According to DFT (r2SCAN), CaEr6Pt2Po2 (Imm2) (remark: 4f moments left out) has a maximum local magnetic moment of 0.08 μB, a magnetic polarization J of 0.01 T, a spin polarization ratio at the Fermi energy (absolute value) of 27 % and an energy gain of the FM state over the most stable alternative spin configuration of 7 meV per magnetic atom.

At the DFT (r2SCAN) level, the Ca-Ir-In compound CaIr3In4 (P4/mmm) shows a formation enthalpy of -0.35 eV per atom.

According to DFT (r2SCAN), the Mo-Pt-Ga-Al compound MoPtGa3Al3 (Cmmm) has a formation enthalpy of -0.28 eV per atom.

In the lab, CdV2O4 (I41/amd) shows an ordered moment of 1.19 μB (powder, for V). At the hybrid DFT (HSE06) level, cadmium vanadium oxide (CdV2O4) (I41/a) shows a maximum local magnetic moment of 1.53 μB, a magnetic polarization J of 0.00 T and an energy gain of the FM state over the most stable alternative spin configuration of -8 meV per magnetic atom.

According to r2SCAN+rVV10, lithium silver iodide (LiAg2I3) (Cmme) has a rigidity modulus of 6 GPa and an E-modulus of 15 GPa.

According to r2SCANh, indium antimonate (InSbO4) (P-421m) has a mean atomic volume of 12.1 Å³/atom.

According to DFT-PBE, defect stannite HgIn2Te4 has a formation enthalpy of -0.17 eV per atom.

According to DFT-PBE, WSi2 (Cmcm) has a total magnetic moment per atom of 0.00 μB per atom.

According to DFT (r2SCAN), RbSnCl3 (P213) has a calculated band-gap energy of 3.96 eV.

At the r2SCAN+rVV10 level, silver copper vanadium selenide (AgCu2VSe4) (P-42m) shows a mean atomic volume of 23.2 Å³/atom.

At the DFT (r2SCAN) level, strontium chromium oxide (Sr5Cr4O9) (I-4m2) shows a formation enthalpy of -2.53 eV per atom.

In the lab, Ni2MnSb (Fm-3m) shows a volume of 13.50 Å³/atom (diffraction). At the DFT (r2SCAN) level, full-Heusler Ni2MnSb shows a mean atomic volume of 13.7 Å³/atom.

At the DFT-PBE level, scheelite-type KTcO4 (I41/a) shows a D_calc of 3.04 g cm⁻³, a decomposition energy ΔEd (compound minus competing phases) of -158 meV/atom and an atomization energy per atom of 5.14 eV per atom.

At the DFT (r2SCAN) level, the Sm-Mg-Sn compound SmMgSn (P4/nmm) (remark: 4f moments left out) shows a maximum local magnetic moment of 0.27 μB, a magnetic polarization J of 0.11 T, a spin polarization ratio at the Fermi energy (absolute value) of 36 % and an energy gain of the FM state over the most stable alternative spin configuration of 10.5 meV per magnetic atom.

According to r2SCAN+U, cesium thallium iron fluoride (Cs3Tl4Fe2F11) (I4/mmm) has a calculated band-gap energy of 0.51 eV.

According to r2SCAN+rVV10, cadmium tin selenide (Cd2SnSe4) (Imma) has a formation enthalpy of -0.55 eV per atom.

At the r2SCAN+U+rVV10 level, Tl2V2HBr5 (C2/m) shows a mean atomic volume of 26.5 Å³/atom.

Experimentally, Ba4Sb2O (I4/mmm) has a volume of 33.55 Å³/atom (diffraction). According to DFT-PBE, anti-K2NiF4-type Ba4Sb2O has a mean atomic volume of 36.8 Å³/atom.

According to DFT (r2SCAN), radium ruthenium hydride (Ra2RuH6) (Fm-3m) has a D_calc of 6.60 g cm⁻³, a decomposition energy ΔEd (compound minus competing phases) of -236 meV/atom and an atomization energy per atom of 3.17 eV per atom.

According to DFT (r2SCAN), sodium silver tantalum oxide (NaAg2TaO4) (P2/c) has a total magnetic moment per atom of 0.00 μB per atom.

According to DFT (r2SCAN), Tl2Fe3S4 (Ibam) has a calculated band-gap energy of 0.62 eV.

According to DFT-PBE, NaB2F7 (C2) (no spin) has a mean atomic volume of 14.5 Å³/atom.

According to DFT (r2SCAN), sodium indium sulfide (NaInS2) (R-3m) has a r2SCAN electronic dielectric constant of 5.35.

According to DFT (r2SCAN), barium lead titanium oxide (BaPbTi2O6) (R3m) has a formation enthalpy of -2.97 eV per atom.

At the r2SCANh level, BaPb2TeO6 (C2/m) shows a formation enthalpy of -1.64 eV per atom.

When CsLaZnTe3 (Cmcm) is measured, the volume is 37.97 Å³/atom (153 K, diffraction). At the DFT-PBE level, cesium lanthanum zinc telluride (CsLaZnTe3) (Cmcm) shows a mean atomic volume of 40.6 Å³/atom.

At the DFT (r2SCAN) level, the Sc-Mn-Al compound Sc2Mn3Al (P63/mmc) shows a D_calc of 4.51 g cm⁻³, an atomization energy per atom of 3.82 eV per atom and a density of states at the Fermi level of 0.611 per eV per atom.

According to DFT (r2SCAN), the Y-Fe-Ga compound Y4FeGa12 (Im-3m) has a total magnetic moment per atom of 0.11 μB per atom.

According to DFT (r2SCAN), the Li-Pt compound LiPt3 (P63/mmc) has a bulk elastic modulus of 198 GPa.

According to r2SCAN linear response, Monte Carlo, TiVO3 (R-3) has a Néel point calculated by the linear-response method of 495 K.

At the r2SCAN+rVV10 level, lithium copper nickel fluoride (LiCuNiF6) (R-3) shows a calculated band-gap energy of 0.50 eV.

At the hybrid DFT (HSE06) level, magnesium chloride fluoride (MgClF) (Pmmn) shows a calculated minimum direct band gap of 6.11 eV.